Computed values

MoLaO$_5$ (space group P$\bar{1}$, triclinic) by r2SCAN => formation energy per atom -2.61 eV per atom
Bi2Hg3OF10 (space group P1) by r²SCAN+rVV10 => formation energy per atom -1.99 eV per atom
Sn$_4$In$_7$Zn$_4$MoSb$_{15}$I (space group P1, triclinic) by r²SCAN+rVV10 => formation energy per atom -0.05 eV per atom
TaZrLaO$_6$ (space group Pna2$_1$, orthorhombic) by r2SCAN => formation energy per atom -3.59 eV per atom
MoNb$_3$Te$_6$OF$_{23}$ (space group P1, triclinic) by r²SCAN+rVV10 => formation energy per atom -2.57 eV per atom
InRbO$_2$ (space group Pna2$_1$, orthorhombic) by r2SCAN => formation energy per atom -1.68 eV per atom
Rb$_2$As$_2$P (space group Fmmm, orthorhombic) by r²SCAN+rVV10 => formation energy per atom -0.53 eV per atom
Be$_3$ZnO$_4$ (space group P$\bar{4}$3m, cubic) by r2SCAN => formation energy per atom -2.52 eV per atom
Zn$_3$O$_2$F$_2$ (space group F$\bar{4}$3m, cubic) by HSE06 => formation energy per atom -1.78 eV per atom
SiAs (space group R3m) by HSE06+D3 => formation energy per atom -0.07 eV per atom
Ru$_2$Sr$_2$NaSi$_2$ (space group I4/mmm, tetragonal) by r2SCAN => formation energy per atom -0.56 eV per atom
Ni$_5$Zr (space group P6/mmm, hexagonal) by r2SCAN => formation energy per atom -0.27 eV per atom; vs expt.: Ni5Zr (F-43m): formation enthalpy = -210 kJ/mol
SrMgSbF (space group R-3m) by r²SCAN+rVV10 => formation energy per atom -2.09 eV per atom
lithium pertechnetate (LiTcO$_4$) (space group P$\bar{1}$, triclinic) by r2SCAN => formation energy per atom -1.79 eV per atom
DyLiOF$_2$ (space group Cmcm, orthorhombic) by r2SCAN => formation energy per atom -3.76 eV per atom
CaAuBF$_{10}$ (space group R$\bar{3}$, rhombohedral) by r²SCAN+rVV10 => formation energy per atom -2.44 eV per atom